Simulation summary

- L12 NbRu3 [Pm-3m], -1% uniaxial strain along [001]: HSE06 (remark: without LO-TO splitting) ω_max(Γ) 204 cm-1
- PbSiAs₂ [I4̄2d, No. 122]: r²SCAN (remark: without LO-TO splitting) ω_max(Γ) 398 cm-1
- NbP₄ [C2/c, No. 15]: r²SCAN electronic DOS in a window of about ±0.2 eV centered on the Fermi energy 0.404 states/eV per atom
- Pt₂CdMgO₆ [R3, No. 146]: r²SCAN (remark: doubtful) ε(0) 13.8
- HfCu₂Sr₂Se₅ [C2/m, No. 12]: PBEsol calculated energy gap 0.00 eV
- CdLiNaO₂ [C2/m, No. 12], +1.5% biaxial strain in the (001) plane: HSE06 (remark: without LO-TO splitting) ω_max(Γ) 554 cm-1
- Cd₇S₄Te₃ [Imm2, No. 44]: PET-MAD-S 1.6 (machine-learned potential) G_VRH 14.30 GPa, Hill Young's modulus EH 39.04 GPa, highest Γ-point phonon frequency of the simulation cell 278.2 cm-1, Poisson's ratio from the Hill-averaged bulk and shear moduli 0.365, speed of sound (longitudinal, polycrystalline) 3.572 km s⁻¹, transverse acoustic velocity vT in polycrystalline form 1.648 km s⁻¹
- SrPbSO6 [P312], on the lattice of CaPbSO6: r²SCAN (remark: without LO-TO splitting) ω_max(Γ) 761 cm-1
- Pt₈Ta [I4/mmm, No. 139], +1.6% uniaxial strain along [100]: vdW-DF2 electronic DOS in a window of about ±0.2 eV centered on the Fermi energy 1.012 states/eV per atom, ΔE vs. the undeformed cell 1.632 meV per atom, uniaxial tensile stress (negative in compression) 1.821 GPa
- BiFe₂SbO₈ [Immm, No. 71], +2.4% uniaxial strain along [100], other dimensions held: PBEsol (remark: without LO-TO splitting) ω_max(Γ) 672 cm-1
- BAl3P3As [Pmm2]: BEEF-vdW mean atomic volume 19.1 Å³ per atom
- CaSnO3 [Imma]: SevenNet-0 (machine-learned potential) mean atomic volume 13.0 Å³ per atom [measured: CaSnO3 (Pm-3m): volume = 10.97 Å³/atom (diffraction)]
- NiFeMn₂ [Pmm2, No. 25]: LDA mean atomic volume 9.9 Å³ per atom
- MnP-type platinum silicide, +6.75% shear strain between [010] and [100]: HSE06 electronic DOS in a window of about ±0.2 eV centered on the Fermi energy 0.188 states/eV per atom, ΔE vs. the undeformed cell 12.78 meV per atom, shear component of the stress tensor 4.112 GPa
- Cr2MoIr6Zn3 [Cmmm]: MACE-MPA-0 (machine-learned potential) E_f -0.23 eV/atom
- CoRu₂ [P6₃/mmc, No. 194]: optPBE-vdW mean atomic volume 13.0 Å³ per atom